monoclinic GaAlInB₂N₅ (space group Cm, #8) (ε_biax = -2.4% in the (001) plane) was studied in r2SCAN meta-GGA, where its V/N equals 9.1 A^3/atom.
monoclinic MoAg (space group P2₁/m, #11) was studied in PBEsol+DMFT, where its largest long-lived d-shell local moment in the paramagnetic state equals 0.056 μ_B, its largest instantaneous d-electron local moment equals 1.791 μ_B and its quasiparticle mass enhancement 1/Z equals 1.107.
rhombohedral Pt₃S₄O₂ (space group R3, #146) was studied in rVV10, where its electron band mass equals 0.56 mₑ.
lonsdaleite-type Sn (ε_biax = -1% in the (0001) plane) was studied in GFN1-xTB (tight binding), where its lowest zone-center optical phonon frequency (negative if imaginary) equals 23.02 1/cm.
Within DFT (PBEsol), tetragonal NbIrCo₂ (space group P4/mmm, #123) is found to have an electrical resistivity at 300 K of 12.0 μΩ-cm.
Within MACE-MPA-0 (machine-learned potential), stannite Cu₂CdSnSe₄ is found to have a ΔE_f of -0.38 eV per atom.
tetragonal BaPt₂B₂C (space group I4/mmm, #139) was studied in DFT (PBEsol), where its ΔE_f equals -0.40 eV per atom.
Mn3Rh (space group Pm-3m) was studied in DFT (PBEsol), where its electronic density of states near the Fermi level (within about 0.2 eV) equals 1.460 states/eV per atom and its average band velocity magnitude at E_F equals 3.126 10⁵ m/s.
Within r²SCAN+D3(BJ), Ba2GaSbO6 (space group Fm-3m) (remark: doubtful) is found to have a hole eff. mass (directional harmonic avg.) of 1.031 mₑ.
tetragonal Sr₂Ir₂GaSi (space group P4mm, #99) was studied in PET-OMAD-S (machine-learned potential), where its Hill-averaged shear modulus G_H equals 30.96 GPa, its E_VRH equals 71.33 GPa, its elastic stiffness coefficient c11 equals 138.9 GPa, its elastic stiffness coefficient c12 equals 35.21 GPa, its elastic stiffness coefficient c13 equals 16.68 GPa and its elastic stiffness coefficient c33 equals 20.12 GPa.
Within SevenNet-l3i5 (machine-learned potential), Zr2N2O (space group I4/mmm) is found to have a Hill-averaged shear modulus G_H of 31.87 GPa, an E_VRH of 88.97 GPa, an elastic stiffness coefficient c11 of 162.6 GPa, an elastic stiffness coefficient c12 of 121.5 GPa, an elastic stiffness coefficient c13 of 124.1 GPa and an elastic stiffness coefficient c33 of 236.2 GPa.
Within DFT (PBEsol), trigonal In₃Al₃P₅N (space group P3m1, #156) is found to have an elastic stiffness coefficient c44 of 33.17 GPa, a Poisson's ratio (Hill) of 0.298, an empirically estimated Vickers hardness of 5.790 GPa, a v_L (polycrystal) of 5.838 km s⁻¹, a polycrystalline shear wave velocity of 3.133 km s⁻¹ and an elastic Debye temperature θ_D of 377.2 K.
monoclinic Mg₂Pd₃Sn (space group C2/m, #12) was studied in HSE12, where its calculated band gap equals 0.00 eV.
trigonal Pt₃MoSe₂Te₆ (space group P3m1, #156) was studied in rVV10, where its ΔE_f equals -0.04 eV per atom.
Within HSE06 hybrid DFT, hexagonal Zr₃Bi (space group P6₃/mmc, #194) is found to have a V/N of 22.7 A^3/atom.
cubic PtMn (space group Pm3̄m, #221) was studied in LAK (remark: not the ground state), where its V/N equals 15.7 A^3/atom. In experiments on PtMn (P4/mmm), the volume is 14.66 Å³/atom (diffraction).
Within HSE06 hybrid DFT, hexagonal GaAl₂As₃ (space group P6₃mc, #186) is found to have a calculated direct gap E_g,dir of 1.937 eV.
orthorhombic HfZr₂WN₄ (space group Pmm2, #25) was studied in SevenNet-0 (machine-learned potential) (remark: without LO-TO splitting), where its maximum zone-center phonon frequency (no LO-TO splitting) equals 616 1/cm.
Within rigid-ion Morse (force field), orthorhombic Sr₂CaMgO₄ (space group Cmmm, #65) (remark: doubtful: the cell and its end members may not have kept one structure) is found to have an excess enthalpy over a mechanical mixture of Cmmm Ca₃MgO₄ and Cmmm Sr₃MgO₄ of 67.66 meV per atom.
Within HSE06 hybrid DFT, tetragonal Na₂GeN₂ (space group I4/mmm, #139) (ε_biax = -0.75% in the (100) plane) is found to have a calculated direct gap E_g,dir of 1.649 eV, a strain energy of 0.732 meV per atom and an average in-plane stress (σ_xx + σ_yy)/2 (tensile > 0) of -0.959 GPa.
Within r²SCAN+rVV10, tetragonal Y₃Co₂Zn (space group P4/mmm, #123) is found to have a total magnetic moment per atom of 0.18 μ_B/atom.
InSn (space group P4/mmm) (at 3 GPa) was studied in DFT (PBEsol), where its relative volume variation equals -5.133 %.
Within PET-MAD-S 1.6 (machine-learned potential), IrPt7 (space group Fm-3m) is found to have a V/N of 15.2 A^3/atom.
hexagonal Al₃AsSb₂ (space group P6₃mc, #186) was studied in DFT (PBEsol), where its ΔE_f equals -0.19 eV per atom.